First-principles data

Crystal  Space group  System  Method  Remark  Result  measured
In2NP  P3m1  uniaxially strained by +1.6% along [1-100], zero transverse strain  PBE+D3  -  density of states within about 0.2 eV of the Fermi level 0.122 states/eV per atom; energy relative to the unstrained cell 1.842 meV/atom; uniaxial stress, positive in tension 1.801 GPa  -
Al2Ga3ScN6  P3m1  8 GPa  HSE03  -  calculated band gap 3.7 eV  -
ordered Sn0.2Si0.8C  R3m  -  PET-MAD-S 1.6 (machine-learned potential)  without LO-TO splitting  highest zone-center phonon 929 cm-1  -
Ag2Ga2SeS3  P1  +2.4% biaxial strain in the (001) plane, other dimensions held  SevenNet-l3i5 (machine-learned potential)  doubtful  energy relative to the unstrained cell 8.969 meV/atom; mean in-plane stress, positive in tension 2.423 GPa  -
ZrHfAl4C5  R3m  biaxially strained by +2.4% in the (0001) plane  RPBE  -  density of states within about 0.4 eV of the Fermi level 0.154 states/eV per atom  -
face-centered cubic elemental ruthenium  -  -  DFT (PBEsol)  -  elastic constant C44 265.5 GPa; Poisson's ratio (Hill average) 0.256; longitudinal speed of sound in a polycrystal 6.970 km/s; transverse speed of sound in a polycrystal 3.990 km/s; elastic Debye temperature 555.8 K  Ru (P63/mmc): Poisson's ratio = 0.245 (single crystal, Hill average of measured single-crystal constants), longitudinal speed of sound = 6.53 km/s, Debye temperature = 600 K (0 K); Ru (hcp, P63/mmc): transverse speed of sound = 3740 m/s
ScB3N4  P3m1  -  PBE0  -  calculated smallest direct gap 3.856 eV  -
TiSi2O6  C222  2 GPa  DFT (r2SCAN)  -  calculated band gap 4.8 eV  -
Sr2CoVO6  P4/mmm  at 16 GPa  DFT (LDA)  -  density of states within about 0.2 eV of the Fermi level 0.420 states/eV per atom; spin polarisation near the Fermi level -68.75 %  -
MoV2TaSe6  R3  -  DFT (LDA)  doubtful  magnetic moment 0.2 μB/atom  -
MgSc6HfO12  C2  -1.5% biaxial strain in the (001) plane  PW91  -  calculated smallest direct gap 4.022 eV  -
Ag2TaNbO6  R3  -  DFT (PBE)  doubtful: it includes the strain energy of another functional's geometry  formation energy -1.9 eV/atom  -
B2PN  -  two-dimensional (2D) nanosheet  GFN1-xTB (tight binding)  -  hole mass (harmonic mean over directions) 0.333 m_e  -
SnCdO2  P4mm  -  SevenNet-0 (machine-learned potential)  doubtful: it includes the strain energy of another functional's geometry  formation energy -1.0 eV/atom  -
GeSi2  P-3m1  -  DFT (PBEsol)  -  volume 21 Å³/atom  -
CoAgCaAs2  I-4m2  biaxially strained by -1% in the (001) plane  AM05  -  density of states within about 0.4 eV of the Fermi level 0.747 states/eV per atom; largest spin moment on one atom 1.169 μB  -
MgCdCl4  -  sheet  PW91  doubtful: it includes the strain energy of another functional's geometry  formation energy -1.5 eV/atom  -
alpha-SnO  P4/nmm  -  PBEsol+D3  -  formation energy -1.4 eV/atom  formation enthalpy = -1.455 eV/atom (298 K)
AlGaNAs  P3m1  constrained to the GaAlNP lattice  DFT (PBE)  doubtful: differences from other cells or methods may come from unequal k-meshes, smearings or other settings; without LO-TO splitting  highest zone-center phonon 696 cm-1  -
MnVSr3O8  R3m  biaxially strained by +3% in the (0001) plane  PBEsol+U  -  largest spin moment on one atom 1.578 μB  -
ScLuSi2O7  C2  biaxially strained by +3% in the (001) plane  MACE-MPA-0 (machine-learned potential)  -  energy relative to the unstrained cell 15.26 meV/atom; mean in-plane stress, positive in tension 6.488 GPa  -
CaFeOS  Cmc21  at 4 GPa  DFT (PBE)  -  magnetic moment 0.0 μB/atom  -
VGe3  Pm-3n  -  DFT (PBEsol)  -  volume 16 Å³/atom  -
In5GaN3As3  Cm  -  PET-MAD-S 1.6 (machine-learned potential)  -  bulk modulus 87 GPa  -
Ga6P4SbAs  Pm  -  DFT (LDA)  doubtful: it includes the strain energy of another functional's geometry  formation energy -0.3 eV/atom  -
Al2FeLa3O9  Cmmm  biaxially strained by +1.5% in the (001) plane  DFT (PBEsol)  -  spin polarisation near the Fermi level -34.86 %; mean in-plane stress, positive in tension 1.950 GPa  -
Sn2Ni9Sb  I4/mmm  +3% [100] uniaxial strain  DFT (PBE)  doubtful: the average over energy may be far from the value at the Fermi level itself, and can even change the other way  density of states within about 0.4 eV of the Fermi level 0.873 states/eV per atom  -
ordered Ta0.5Nb0.5C  R-3m  -  DFT (PBE)  -  density of states within about 0.2 eV of the Fermi level 0.336 states/eV per atom; mean Fermi velocity 7.493 10⁵ m/s  -
SiO2  P6422  -  DFT (PBE)  -  formation energy -2.8 eV/atom  SiO2 (phase not stated): formation enthalpy = -908.3 kJ/mol (298 K)
ordered MoSSe0.25Te0.75  Pm  biaxially strained by +0.5% in the (001) plane  r2SCAN+D3(BJ)  -  longest distance from Se to its first shell of neighbours 2.549 Å; strain normal to the (001) plane -0.232 %  -
WAs2  C2/m  on the lattice of NbAs2  r2SCAN+rVV10  -  density of states within about 0.2 eV of the Fermi level 0.430 states/eV per atom  -
ordered Zr0.5Ti0.5N  R-3m  biaxially strained by -1.2% in the (0001) plane  DFT (PBE)  -  strain normal to the (0001) plane 0.974 %  -